Compound & Space group & System & Method & Remark & Result & experiment \\
\hline
PbTiO2Se & P4/mmm & - & GGA-PBE & doubtful & Voigt–Reuss–Hill shear modulus 54.71 GPa; Young's modulus (Voigt–Reuss–Hill average) 139.7 GPa; C11 243.3 GPa; C12 139.6 GPa; C13 28.24 GPa; C33 142.1 GPa & - \\
Ni$_3$Ru$_3$MoTi & #99 & - & MACE-MPA-0 (machine-learned potential) & - & Voigt–Reuss–Hill shear modulus 91.09 GPa; Young's modulus (Voigt–Reuss–Hill average) 239.7 GPa; C11 303.2 GPa; C12 163.8 GPa; C13 184.2 GPa; C33 282.1 GPa & - \\
AlIn$_6$Sb$_7$ & #119 & - & PET-OMAD-S (machine-learned potential) & - & Voigt–Reuss–Hill shear modulus 21.53 GPa; Young's modulus (Voigt–Reuss–Hill average) 55.70 GPa; C11 77.43 GPa; C12 19.64 GPa; C13 36.46 GPa; C33 64.71 GPa & - \\
In3GaP4 & P-43m & on the lattice of In3GaAs4 & GGA-PBE & doubtful & Voigt–Reuss–Hill shear modulus 26.22 GPa; Young's modulus (Voigt–Reuss–Hill average) 62.62 GPa; C11 60.24 GPa; C12 21.09 GPa; C44 31.88 GPa; Hill-averaged Poisson ratio 0.194 & - \\
CoZnF$_4$ & #65 & - & PET-OMat-S (machine-learned potential) & - & Voigt–Reuss–Hill shear modulus 33.97 GPa; Young's modulus (Voigt–Reuss–Hill average) 91.35 GPa & - \\
CsKBr2 & R-3m & at 2 GPa & GGA-PBEsol & - & Voigt–Reuss–Hill shear modulus 7.85 GPa; Young's modulus (Voigt–Reuss–Hill average) 21.16 GPa; C11 32.94 GPa; C12 13.67 GPa; C13 21.83 GPa & - \\
ordered InTe$_{0.5}$Se$_{0.5}$ & #160 & - & DFT-LDA & - & Voigt–Reuss–Hill shear modulus 16.60 GPa; Young's modulus (Voigt–Reuss–Hill average) 42.33 GPa; C11 65.19 GPa; C12 22.42 GPa; C13 17.99 GPa; C33 42.58 GPa & - \\
SnMg$_4$SiO$_8$ & #216 & - & GGA-PBEsol & - & Voigt–Reuss–Hill shear modulus 80.11 GPa; Young's modulus (Voigt–Reuss–Hill average) 205.5 GPa; C11 241.1 GPa; C12 115.9 GPa; C44 94.48 GPa & - \\
CuPtNb$_2$ & #123 & - & SevenNet-l3i5 (machine-learned potential) & - & Voigt–Reuss–Hill shear modulus 31.87 GPa; Young's modulus (Voigt–Reuss–Hill average) 90.20 GPa; C11 190.1 GPa; C12 183.4 GPa; C13 148.2 GPa; C33 258.2 GPa & - \\
HfSi$_3$C$_3$Sn & #8 & - & PET-OMat-S (machine-learned potential) & - & Voigt–Reuss–Hill shear modulus 61.43 GPa; Young's modulus (Voigt–Reuss–Hill average) 151.9 GPa; Hill-averaged Poisson ratio 0.236; polycrystalline longitudinal sound velocity 5.496 km s⁻¹; aggregate shear-wave velocity V$_S$ 3.230 km s⁻¹; Debye temperature Θ$_D$ from the average sound velocity 434.9 K & - \\
ZrS$_3$ & #11 & - & GFN1-xTB (tight binding) & doubtful: it relaxed to a cell whose proportions differ from the given one's by over 8% & Voigt–Reuss–Hill shear modulus 23.21 GPa; Young's modulus (Voigt–Reuss–Hill average) 60.86 GPa; Hill-averaged Poisson ratio 0.311 & - \\
B2 MgPd & - & - & SevenNet-l3i5 (machine-learned potential) & - & Voigt–Reuss–Hill shear modulus 12.24 GPa; Young's modulus (Voigt–Reuss–Hill average) 35.25 GPa; C11 98.56 GPa; C12 96.83 GPa; C44 36.75 GPa; Hill-averaged Poisson ratio 0.440 & - \\
ZrHfGe$_2$O$_8$ & #6 & - & SevenNet-l3i5 (machine-learned potential) & - & Voigt–Reuss–Hill shear modulus 28.82 GPa; Young's modulus (Voigt–Reuss–Hill average) 77.98 GPa; Hill-averaged Poisson ratio 0.353; polycrystalline longitudinal sound velocity 4.471 km s⁻¹; aggregate shear-wave velocity V$_S$ 2.132 km s⁻¹; Debye temperature Θ$_D$ from the average sound velocity 313.1 K & - \\
hexagonal CdTe & - & relaxed from Cmc2_1 & GGA-PBE & - & Voigt–Reuss–Hill shear modulus 13.40 GPa; Young's modulus (Voigt–Reuss–Hill average) 35.73 GPa; C11 54.65 GPa; C12 28.80 GPa; C13 22.66 GPa & CdTe (F-43m): shear modulus 14.2 GPa; CdTe (zincblende, F-43m): Young's modulus 37 GPa \\
β-Sn$_3$N$_4$ & #176 & - & SevenNet-l3i5 (machine-learned potential) & - & Voigt–Reuss–Hill shear modulus 35.98 GPa; Young's modulus (Voigt–Reuss–Hill average) 96.88 GPa; C11 145.8 GPa; C12 88.84 GPa; C13 64.49 GPa; C33 224.8 GPa & Sn3N4 (γ, spinel, Fd-3m): shear modulus 64 GPa (nanoindentation) \\
rutile SnO$_2$ & - & relaxed from Imma & GGA-PBEsol & - & Voigt–Reuss–Hill shear modulus 88.33 GPa; Young's modulus (Voigt–Reuss–Hill average) 230.7 GPa; C11 234.9 GPa; C12 168.6 GPa; C13 149.8 GPa; C33 415.4 GPa & shear modulus 101.7 GPa, Young's modulus 263 GPa (298 K), C11 261.7 GPa (single crystal), C12 177.2 GPa (cassiterite (rutile structure), 298 K), C13 155.5 GPa (cassiterite (rutile structure), 298 K), C33 449.6 GPa (single crystal) \\
MgO & Fm-3m & - & GGA-PBEsol & - & Voigt–Reuss–Hill shear modulus 127.6 GPa; Young's modulus (Voigt–Reuss–Hill average) 302.8 GPa; ΔE relative to the WZ phase -118.5 meV atom⁻¹; Hill-averaged Poisson ratio 0.187; polycrystalline longitudinal sound velocity 9.608 km s⁻¹ & shear modulus 130.3 GPa (rock salt, single crystal, 300 K, Brillouin light scattering with XRD), Young's modulus 310 GPa (ceramic, 298 K), Poisson's ratio 0.18 (298 K), longitudinal speed of sound 9.7 km/s (periclase, 298 K, isotropic aggregate (VRH)) \\
AlCuSSe & #9 & - & SevenNet-0 (machine-learned potential) & - & Voigt–Reuss–Hill shear modulus 25.64 GPa; Young's modulus (Voigt–Reuss–Hill average) 68.37 GPa & - \\
Ga$_3$PAs$_2$ & #156 & - & PBEsol+D3(BJ) & - & Voigt–Reuss–Hill shear modulus 46.00 GPa; Young's modulus (Voigt–Reuss–Hill average) 115.0 GPa; C11 146.8 GPa; C12 46.43 GPa; C13 37.07 GPa & - \\
PdPtFe$_6$ & #123 & - & EAM (force field) & - & Voigt–Reuss–Hill shear modulus 42.80 GPa; Young's modulus (Voigt–Reuss–Hill average) 117.1 GPa; C11 169.1 GPa; C12 136.9 GPa; C13 138.4 GPa; C33 167.6 GPa & - \\
CsCl-type CsBr & - & - & PET-MAD-S 1.6 (machine-learned potential) & - & Voigt–Reuss–Hill shear modulus 9.85 GPa; Young's modulus (Voigt–Reuss–Hill average) 23.80 GPa; C11 29.67 GPa; C12 5.51 GPa; C44 8.60 GPa; Hill-averaged Poisson ratio 0.208 & shear modulus 8.9 GPa (298 K, Hill average of single-crystal elastic constants, ultrasonic), Young's modulus 22 GPa, C11 34.37 GPa (single crystal, 4.2 K), C12 8.07 GPa (CsCl type, single crystal, 298 K), C44 7.5 GPa (CsCl structure, single crystal, 298 K, adiabatic, ultrasonic), Poisson's ratio 0.266 (polycrystal, 293 K, Hill average computed from single-crystal elastic constants) \\
InS & #58 & - & GGA-PBE & - & Voigt–Reuss–Hill shear modulus 14.78 GPa; Young's modulus (Voigt–Reuss–Hill average) 34.65 GPa; Hill-averaged Poisson ratio 0.172; polycrystalline longitudinal sound velocity 2.827 km s⁻¹; aggregate shear-wave velocity V$_S$ 1.779 km s⁻¹ & - \\
NiMnZnO$_4$ & #74 & - & PET-OMat-S (machine-learned potential) & - & Voigt–Reuss–Hill shear modulus 68.41 GPa; Young's modulus (Voigt–Reuss–Hill average) 178.8 GPa & - \\
NiFe$_2$ & #63 & - & SevenNet-l3i5 (machine-learned potential) & - & Voigt–Reuss–Hill shear modulus 38.40 GPa; Young's modulus (Voigt–Reuss–Hill average) 108.0 GPa; highest zone-center phonon frequency of the computed cell 269.0 cm-1; energy relative to the ordered I4/mmm structure -44.69 meV atom⁻¹; Hill-averaged Poisson ratio 0.406; polycrystalline longitudinal sound velocity 5.457 km s⁻¹ & - \\
GaInNi$_8$La$_2$ & #187 & - & MACE-MPA-0 (machine-learned potential) & - & Voigt–Reuss–Hill shear modulus 47.09 GPa; Young's modulus (Voigt–Reuss–Hill average) 125.0 GPa; C11 173.1 GPa; C12 94.20 GPa; C13 83.31 GPa; C33 225.6 GPa & - \\
In$_2$Al$_2$PBi$_3$ & #25 & - & MACE-MPA-0+D3(BJ) (machine-learned potential) & - & Voigt–Reuss–Hill shear modulus 14.06 GPa; Young's modulus (Voigt–Reuss–Hill average) 38.52 GPa; Hill-averaged Poisson ratio 0.370; polycrystalline longitudinal sound velocity 3.291 km s⁻¹; aggregate shear-wave velocity V$_S$ 1.496 km s⁻¹; Debye temperature Θ$_D$ from the average sound velocity 159.7 K & - \\
La2AsF2Cl & P4mm & - & r²SCAN & - & Voigt–Reuss–Hill shear modulus 34.76 GPa; Young's modulus (Voigt–Reuss–Hill average) 90.60 GPa; C11 132.5 GPa; C12 43.20 GPa; C13 57.58 GPa & - \\
InSc$_4$Y$_2$N$_7$ & #107 & - & GGA-PBEsol & - & Voigt–Reuss–Hill shear modulus 127.6 GPa; Young's modulus (Voigt–Reuss–Hill average) 311.3 GPa; C11 370.9 GPa; C12 83.54 GPa; C13 112.8 GPa; C33 307.7 GPa & - \\
AlBi2FeO6 & R3 & - & PET-OMat-S (machine-learned potential) & - & Voigt–Reuss–Hill shear modulus 55.77 GPa; Young's modulus (Voigt–Reuss–Hill average) 144.2 GPa; C11 244.0 GPa; C12 115.8 GPa; C13 46.10 GPa; C33 174.4 GPa & - \\
WZrS$_2$ & #25 & - & PET-MAD-S 1.6 (machine-learned potential) & - & Voigt–Reuss–Hill shear modulus 69.92 GPa; Young's modulus (Voigt–Reuss–Hill average) 184.0 GPa; Hill-averaged Poisson ratio 0.316; polycrystalline longitudinal sound velocity 5.418 km s⁻¹; aggregate shear-wave velocity V$_S$ 2.812 km s⁻¹; Debye temperature Θ$_D$ from the average sound velocity 372.4 K & - \\
ordered Sn$_{0.25}$Si$_{0.75}$ & #63 & - & PET-OMat-S (machine-learned potential) & - & Voigt–Reuss–Hill shear modulus 44.14 GPa; Young's modulus (Voigt–Reuss–Hill average) 109.2 GPa; Hill-averaged Poisson ratio 0.237; calculated Vickers hardness (empirical relation) 6.665 GPa; polycrystalline longitudinal sound velocity 6.018 km s⁻¹; aggregate shear-wave velocity V$_S$ 3.534 km s⁻¹ & - \\
ordered AlP$_{0.5}$As$_{0.5}$ & #6 & - & GFN1-xTB (tight binding) & - & Voigt–Reuss–Hill shear modulus 33.23 GPa; Young's modulus (Voigt–Reuss–Hill average) 85.88 GPa; Hill-averaged Poisson ratio 0.292; calculated Vickers hardness (empirical relation) 5.017 GPa; polycrystalline longitudinal sound velocity 6.050 km s⁻¹; aggregate shear-wave velocity V$_S$ 3.278 km s⁻¹ & - \\